Computed values

At the PBE+D3(BJ) level, Hf4TiS2Se8 (space group P3m1, #156) shows a density of states N(E) averaged over approximately EF ± 0.4 eV of 0.162 states/eV per atom. At the r2SCAN meta-GGA level, Cr2In (space group I4/mmm, #139) shows a lowest zone-center optical phonon frequency (negative if imaginary) of 163.5 1/cm. As measured, YNbO4 (C2/c) has a volume of 12.22 Å³/atom (diffraction). According to DFT (PBE), YNbO4 (space group Cmmm, #65) has a V/N of 13.5 A^3/atom. At the PET-MAD-S 1.6 (machine-learned potential) level, tetragonal Ruddlesden-Popper Sr3Hf2O7 (at 10 GPa) shows a V/N of 13.8 A^3/atom. At the DFT (PBEsol) level, Pt3RuGeSi3 (space group Pm, #6) (at 16 GPa) shows a V/N of 13.8 A^3/atom. At the r2SCAN+D3(BJ) level, In3Ga5Se6S2 (space group P3m1, #156) (+2% (0001) biaxial strain, out-of-plane dimension fixed) shows a ⟨dNN⟩ of 2.511 Å, a shortest In–neighbor distance in the first coordination shell of 2.524 Å and a d_max from In to its first coordination shell of 2.790 Å. At the revPBE level, CaTe (space group P63/mmc, #194) shows a calculated smallest valence-to-conduction band gap at the same k-point of 2.630 eV. According to vdW-DF, Ir4Cd (space group R-3m, #166) (biaxial ε∥ = +1.5%, (0001) plane) has a density of states N(E) averaged over approximately EF ± 0.2 eV of 1.028 states/eV per atom, a strain energy of 11.09 meV atom⁻¹ and an average in-plane stress (σxx + σyy)/2 (tensile > 0) of 6.601 GPa. According to r2SCAN meta-GGA, MgCdIn4S8 (space group F-43m) has a mh* (harmonic average over directions) of 1.131 mₑ. At the PET-OMat-S+D3(BJ) (machine-learned potential) level, HfZrTi2Se8 (space group C222) (-0.75% biaxial strain in the (010) plane) shows a strain energy of 1.698 meV atom⁻¹ and an average in-plane stress (σxx + σyy)/2 (tensile > 0) of -1.589 GPa. Measurements on TiO2 (P42/mnm) find a static permittivity of 104 (rutile, ceramic, at microwave frequency). At the DFT (PBEsol) level, rutile TiO2 (space group P42/mnm, #136) (remark: doubtful) shows a static εr of 443.4. In the lab, Fe3O4 (Fd-3m) shows a saturation moment per atom of 0.586 μB (approximate). At the rSCAN level, magnetite (Fe3O4) (space group Fd-3m, #227) shows a net spin moment of 0.57 μ_B/atom. At the DFT-LDA level, BAlSb2 (space group P3m1, #156) shows a lowest zone-center optical phonon frequency (negative if imaginary) of 50.60 1/cm. According to GW (G0W0 from PBEsol), InBN2 (space group P3m1, #156) has a calculated smallest valence-to-conduction band gap at the same k-point of 0.840 eV. In experiments on HfN (Fm-3m), the volume is 11.53 Å³/atom (diffraction). According to r2SCAN+rVV10, rock-salt HfN has a V/N of 11.4 A^3/atom. At the r2SCAN+D3(BJ) level, In2GaAlO6 (space group P-6m2, #187) (remark: doubtful: it includes the strain energy of another functional's geometry) shows a heat of formation of -2.27 eV atom⁻¹. At the DFT (PBE) level, NiZrF6 (space group Fm-3m) shows a net spin moment of 0.25 μ_B/atom. At the rev-vdW-DF2 level, Bi2CoNiO6 (space group P4mm) (-1% uniaxial strain along [001]) shows a density of states N(E) averaged over approximately EF ± 0.2 eV of 0.467 states/eV per atom, a spin polarisation in the vicinity of the Fermi level of -39.80 %, a max. atomic spin moment ms of 0.757 μ_B, a strain energy of 0.363 meV atom⁻¹ and an applied uniaxial stress (σ > 0 for tension) of -0.852 GPa. At the DFT (PBE) level, MgNd2Ni2 (space group P4/mbm, #127) shows a heat of formation of -0.30 eV atom⁻¹. At the r2SCAN meta-GGA level, NiAs-type CoSb (space group P63/mmc, #194) shows a density of states N(E) averaged over approximately EF ± 0.2 eV of 0.605 states/eV per atom and an avg. Fermi velocity vF of 5.455 10⁵ m/s. At the DFT (PBE) level, WTiO4 (space group Cmmm, #65) (biaxial ε∥ = +1%, (010) plane) shows a DOS at EF of 0.659 states/eV per atom, a strain energy of 4.047 meV atom⁻¹ and an average in-plane stress (σxx + σyy)/2 (tensile > 0) of 5.688 GPa. According to DFT (PBE), Sc2Ni2SnTe (space group R3m, #160) (remark: doubtful: it includes the strain energy of another functional's geometry) has a heat of formation of -0.80 eV atom⁻¹. At the DFT (PBEsol) level, TaVC2 (space group P4/mmm, #123) shows a density of states N(E) averaged over approximately EF ± 0.2 eV of 0.486 states/eV per atom, an avg. Fermi velocity vF of 5.337 10⁵ m/s, a modulus of rigidity (Hill average) of 228.2 GPa, an aggregate Young's modulus Y (VRH) of 556.2 GPa, a C11 of 625.6 GPa and a C12 of 245.6 GPa. In the lab, unstrained Mn2V2O7 (alpha, triclinic, P-1) shows an ordered moment of 5.19 μB (single crystal, for Mn, 4 K, single-crystal neutron diffraction refinement). According to vdW-DF, thortveitite-type Mn2V2O7 (uniaxially strained by -2.4% along [010]) has a max. atomic spin moment ms of 4.380 μ_B, a strain energy of 1.764 meV atom⁻¹ and an applied uniaxial stress (σ > 0 for tension) of -1.773 GPa. At the DFT (PBE) level, Sc2In2AlN5 (space group Cm, #8) shows a V/N of 11.7 A^3/atom. According to CHGNet 0.3.0+D3(BJ) (machine-learned potential), GeSiN2O (space group Cm) (+1% biaxial strain in the (001) plane) has a V/N of 12.8 A^3/atom. At the PBE+U level, Rb4MnO3 (space group P-1, #2) shows a V/N of 25.3 A^3/atom. According to RPBE, Al3PAs2 (space group Cmc21, #36) (uniaxially strained by +1.5% along [010]) has a mh* (harmonic average over directions) of 0.359 mₑ. At the DFT-LDA level, RuRh (space group Pm-3m, #221) (remark: doubtful: it includes the strain energy of another functional's geometry) shows a relative energy vs. the P2/m polymorph of 578.3 meV atom⁻¹. Measurements on BaO2 (I4/mmm) find a volume of 16.33 Å³/atom (diffraction). According to r2SCAN meta-GGA, tetragonal BaO2 (space group I4/mmm) has a V/N of 16.6 A^3/atom. According to PET-MAD-S 1.6+D3(BJ) (machine-learned potential), a 2D form of BiSbSe3 (both in-plane lattice constants changed by +4.8%) has a lowest zone-center optical phonon frequency (negative if imaginary) of 39.41 1/cm. At the DFT (PBE) level, a 2D form of LaYGeI2 (both in-plane lattice constants changed by +1.5%) (remark: doubtful) shows an ionization energy of 4.90 eV.